Computed values

Be3Hg2ZnS6 (P3m1) was studied in PET-OMat-S (machine-learned potential), where its volume equals 19.1 Å³ per atom.

In experiments on unstrained Cu3AsS4 (Pmn21), the volume is 18.46 Å³/atom (diffraction). Cu3AsS4 (Pmn21) (+1% biaxial strain in the (100) plane) was studied in HSE12s, where its volume equals 18.8 Å³ per atom.

When unstrained TiGe2 (Fddd) is measured, the volume is 15.97 Å³/atom (diffraction). C54 titanium digermanide (-2% biaxial strain in the (100) plane) was studied in HSE06, where its volume equals 15.2 Å³ per atom.

Experiment gives HfN (Fm-3m) a volume of 11.53 Å³/atom (diffraction). Within LDA, HfN (hafnium mononitride) (P-62m) is found to have a volume of 12.2 Å³ per atom.

SnS2 (tin(IV) sulfide) (Fd-3m) was studied in PBEsol, where its volume equals 23.2 Å³ per atom.

Rb2LiIrO6 (Fm-3m) was studied in PBEsol, where its volume equals 13.6 Å³ per atom.

Within r2SCAN+SOC, Sn3Si4C3 (R3m) (+1% biaxial strain in the (0001) plane) is found to have a volume of 18.2 Å³ per atom.

Within r2SCAN, Ag2HgSiSe3Te (Cm) is found to have a volume of 27.1 Å³ per atom.

Within PET-OMat-S (machine-learned potential), CoNiHg2 (P4/mmm) (remark: not the ground state) is found to have a volume of 15.7 Å³ per atom.

Within MACE-MPA-0 (machine-learned potential), Ti2SeO (P-62m) is found to have a volume of 14.0 Å³ per atom.

Within HSE06, Ca2VO3 (Immm) (-0.8% uniaxial strain along [010]) is found to have a volume of 12.3 Å³ per atom.

Within r2SCAN+D3(BJ), AlGaS2 (Cm) is found to have a volume of 21.9 Å³ per atom.